DFT results

Q: What does isotropic Eliashberg theory in r2SCAN give for Cu5As (Cmmm, No. 65)?
A: The superconducting critical temperature Tc (isotropic Migdal–Eliashberg, r2SCAN) is 0.0 K.

Task: estimate the isotropic Eliashberg theory in r2SCAN result for C40 niobium disilicide (P6_222, No. 180).
Answer: superconducting critical temperature Tc (isotropic Migdal–Eliashberg, r2SCAN) 0.2 K
Experimentally, it has a superconducting temperature of 0.13 K.

Q: What does isotropic Eliashberg theory in r2SCAN give for HgCd2 (I4/mmm, No. 139)?
A: The superconducting critical temperature Tc (isotropic Migdal–Eliashberg, r2SCAN) is 1.7 K.

Q: What does isotropic Eliashberg theory in r2SCAN give for Ba12Pt5Ag (C2/m, No. 12)?
A: The superconducting critical temperature Tc (isotropic Migdal–Eliashberg, r2SCAN) is 0.0 K.

Task: estimate the isotropic Eliashberg theory in r2SCAN result for niobium indium carbide MAX phase.
Answer: superconducting critical temperature Tc (isotropic Migdal–Eliashberg, r2SCAN) 0.3 K
Measurements on Nb2InC (P63/mmc) find a superconducting temperature of 7.5 K.

Q: What does isotropic Eliashberg theory in r2SCAN give for Mo3NiB3 (Cmcm, No. 63)?
A: The superconducting critical temperature Tc (isotropic Migdal–Eliashberg, r2SCAN) is 0.2 K.

Q: What does isotropic Eliashberg theory in r2SCAN give for Sr3Sn5 (Cmcm)?
A: The superconducting critical temperature Tc (isotropic Migdal–Eliashberg, r2SCAN) is 1.0 K.

Q: What does isotropic Eliashberg theory in r2SCAN give for hexagonal palladium monotelluride?
A: The superconducting critical temperature Tc (isotropic Migdal–Eliashberg, r2SCAN) is 5.4 K.
Experiment gives PdTe (P63/mmc) a superconducting temperature of 3.85 K (B8_1).

Task: estimate the isotropic Eliashberg theory in r2SCAN result for Sc2MgO (R-3m, No. 166).
Answer: superconducting critical temperature Tc (isotropic Migdal–Eliashberg, r2SCAN) 0.6 K

Task: estimate the isotropic Eliashberg theory in r2SCAN result for Ti2ZnB2 (Cmmm, No. 65).
Answer: superconducting critical temperature Tc (isotropic Migdal–Eliashberg, r2SCAN) 0.0 K

Q: What does isotropic Eliashberg theory in r2SCAN give for Pa3Al (I4/mmm)?
A: The superconducting critical temperature Tc (isotropic Migdal–Eliashberg, r2SCAN) is 0.2 K.

Task: estimate the isotropic Eliashberg theory in r2SCAN result for Ba2PdCu (R3m, No. 160).
Answer: superconducting critical temperature Tc (isotropic Migdal–Eliashberg, r2SCAN) 0.0 K

Q: What does isotropic Eliashberg theory in r2SCAN give for Sc3GaN (Pm-3m, No. 221)?
A: The superconducting critical temperature Tc (isotropic Migdal–Eliashberg, r2SCAN) is 0.0 K.

Q: What does isotropic Eliashberg theory in r2SCAN give for Er4CdS2 (Cmcm, No. 63)?
A: The superconducting critical temperature Tc (isotropic Migdal–Eliashberg, r2SCAN) is 0.2 K.

Q: What does isotropic Eliashberg theory in r2SCAN give for HfCu4Cd (F-43m, No. 216)?
A: The superconducting critical temperature Tc (isotropic Migdal–Eliashberg, r2SCAN) is 0.0 K.

Task: estimate the isotropic Eliashberg theory in r2SCAN result for Ti4GeN2 (Cmcm).
Answer: superconducting critical temperature Tc (isotropic Migdal–Eliashberg, r2SCAN) 0.1 K

Task: estimate the isotropic Eliashberg theory in r2SCAN result for Mg2Ga5 (I4/mmm, No. 139).
Answer: superconducting critical temperature Tc (isotropic Migdal–Eliashberg, r2SCAN) 0.0 K

Task: estimate the isotropic Eliashberg theory in r2SCAN result for Ca3Ir4Ge4 (I-43m, No. 217).
Answer: superconducting critical temperature Tc (isotropic Migdal–Eliashberg, r2SCAN) 4.4 K
Experiment gives Ca3Ir4Ge4 (I-43m) a superconducting temperature of 1.8 K (roughly, from the heat capacity, on a polycrystal).

Task: estimate the isotropic Eliashberg theory in r2SCAN result for MgHf3O (Cmcm, No. 63).
Answer: superconducting critical temperature Tc (isotropic Migdal–Eliashberg, r2SCAN) 0.3 K

Q: What does isotropic Eliashberg theory in r2SCAN give for Mg3Ag3Ga8 (Immm)?
A: The superconducting critical temperature Tc (isotropic Migdal–Eliashberg, r2SCAN) is 0.2 K.

Task: estimate the isotropic Eliashberg theory in r2SCAN result for ThRhSn (P-62m, No. 189).
Answer: superconducting critical temperature Tc (isotropic Migdal–Eliashberg, r2SCAN) 0.0 K

Q: What does isotropic Eliashberg theory in r2SCAN give for Ta5Ge3 (I4/mcm)?
A: The superconducting critical temperature Tc (isotropic Migdal–Eliashberg, r2SCAN) is 0.7 K.

Q: What does isotropic Eliashberg theory in r2SCAN give for CuIn2Se4 (Fd-3m, No. 227)?
A: The superconducting critical temperature Tc (isotropic Migdal–Eliashberg, r2SCAN) is 0.0 K.

Task: estimate the isotropic Eliashberg theory in r2SCAN result for Ti2InC (P6_3/mmc, No. 194).
Answer: superconducting critical temperature Tc (isotropic Migdal–Eliashberg, r2SCAN) 0.0 K
When it is measured, the superconducting temperature is 3.1 K.

Task: estimate the isotropic Eliashberg theory in r2SCAN result for HoScOs (Pnma).
Answer: superconducting critical temperature Tc (isotropic Migdal–Eliashberg, r2SCAN) 0.0 K

Task: estimate the isotropic Eliashberg theory in r2SCAN result for Nb3Te2 (I4/mmm).
Answer: superconducting critical temperature Tc (isotropic Migdal–Eliashberg, r2SCAN) 1.3 K

Task: estimate the isotropic Eliashberg theory in r2SCAN result for Zr2GeAs3 (P-4m2, No. 115).
Answer: superconducting critical temperature Tc (isotropic Migdal–Eliashberg, r2SCAN) 1.1 K